optPBE-vdW predicts that the point defect S_O in Li₂CuO₂ [C2/m] (substitution level 1/12) (remark: doubtful: it includes the strain energy of another functional's geometry) has an energy of substitution of 2.55 eV.
optB86b-vdW predicts that La substituting for Ca in CaC6 [P63/mmc] (1 in 8) has an average DOS within approximately ±0.4 eV of the Fermi level of 0.213 states/eV per atom.
PET-OMat-S (machine-learned potential) predicts that NbRhAl2 [Cmmm] has an elastic stiffness coefficient c44 of 105.1 GPa, an isotropic Poisson ratio (VRH) of 0.286, a polycrystalline longitudinal elastic wave velocity v_l of 6.271 km s⁻¹, a transverse sound velocity v_t of the polycrystalline aggregate of 3.434 km s⁻¹ and a Debye temperature from elastic constants of 459.9 K.
r²SCAN-L gives Sc₃ZrO [Cm] an average DOS within approximately ±0.4 eV of the Fermi level of 1.086 states/eV per atom.
HSE12 gives Mg3HfTi2N6 [C2/m] a calculated energy band gap of 1.84 eV.
GGA-PBEsol predicts that the (11-20) surface of HfAgZn [P-6m2] (6.8 Å film) has an average nearest-neighbor distance ⟨d_NN⟩ of 2.730 Å, a film thickness (nucleus to nucleus) of 4.741 Å and a shortest interatomic distance of 2.650 Å.
MS-PBEl predicts that a WPt₃Cu₂(110) slab [P4/mmm] (3.9 Å slab) has an average DOS within approximately ±0.2 eV of the Fermi level of 0.825 states/eV per atom.
GGA-PBEsol gives the point defect Ge_Ga (12-fold site) in La₃Ga₃Al₈ [Immm] (substitution level 1/9) an average DOS within approximately ±0.4 eV of the Fermi level of 0.388 states/eV per atom.
r²SCAN+rVV10 gives the point defect Hf_Ni[0] (3-fold site) in HfTi₂Ni₂Si₃ [Pm] (relative to the pure elements, supercell of 32 atoms) a formation enthalpy of 1.01 eV.
PET-MAD-S 1.6 (machine-learned potential) predicts that a ScAgCuIn(110) slab [F4̄3m] (9.2 Å slab) has a specific surface energy of 1.22 J/m2.
HSE06+D3(BJ) predicts that a two-dimensional (2D) nanosheet of Nb₂Se₃ [P3m1] (2L) has a calculated energy band gap of 0.00 eV. Measurements on bulk Nb2Se3 (P21/m) find a band gap of 0 eV (a metal, no gap).
mBEEF gives the point defect Ga_Al (3-fold site) in LaRhAl₅ [P4/mmm] (substitution level 1/20) (remark: doubtful: it includes the strain energy of another functional's geometry) an energy of substitution of 0.00 eV.
HSE gives the point defect V_Sr[0] (next to 6 Au, 3 Ga and 3 Mg) in Sr₃Mg₂Au₄Ga₂ [P3̄m1] (relative to the pure elements, supercell of 44 atoms) (remark: doubtful: it includes the strain energy of another functional's geometry) a formation enthalpy of 2.11 eV.
GGA-PBEsol gives TiRhZn [Cmcm] a ΔE_f of -0.56 eV per atom.
r²SCAN+SOC gives an Os₂B₃(101̄0) slab [P6₃/mmc] (10.1 Å slab) (remark: doubtful: it includes the strain energy of another functional's geometry) a specific surface energy of 2.64 J/m2.
GGA-PBEsol predicts that Pb substituting for In (site 1 of 3) in In5Al2Sb7 [P1] (1 in 10) has a calculated energy gap between occupied and unoccupied states of 0.000 eV.
optB88-vdW gives an In₅N₂P₃(010) slab [Cm] (7.8 Å slab) an E_vac − E_VBM of 5.27 eV.
GGA-PBEsol predicts that ordered CsMg₀.₅Cd₀.₅As [P4̄m2] has an elastic stiffness coefficient c44 of 11.70 GPa, an isotropic Poisson ratio (VRH) of 0.203, a polycrystalline longitudinal elastic wave velocity v_l of 2.866 km s⁻¹, a transverse sound velocity v_t of the polycrystalline aggregate of 1.750 km s⁻¹ and a Debye temperature from elastic constants of 184.4 K.
r²SCAN gives the point defect V_Sn[0] in MgSc₂Sn [P4/mmm] (relative to the pure elements, supercell of 32 atoms) a formation enthalpy of 3.75 eV.
HSE predicts that the point defect Ag_Hg (next to 2 Se and 2 Te) in CdHg₂SeTe₂ [C2] (substitution level 1/10) (remark: doubtful) has a net spin magnetic moment per cell of 0.250 Bohr magnetons and a max. atomic spin moment m_s of 0.029 Bohr magnetons.
GGA-PBEsol gives Fe₂Ni₅ [C2/m] a cell volume per atom of 10.6 Å³ per atom.
GGA-PBEsol gives Sc2AsSb [P4/mmm] a lowest optical phonon frequency at Γ (imaginary shown as negative) of 83.23 1/cm.
HSE gives a ZnO₂(110) slab [Pa3̄] (5.2 Å slab) a calculated energy band gap of 2.77 eV. Measurements on ZnO2 (Pa-3) find a band gap of 4.6 eV (nanostructure, optical absorption).
B3LYP predicts that K₂BC₃N₃ [Fdd2] has a calculated largest gap near E_F of 4.319 eV and a calculated energy gap between occupied and unoccupied states of 3.914 eV.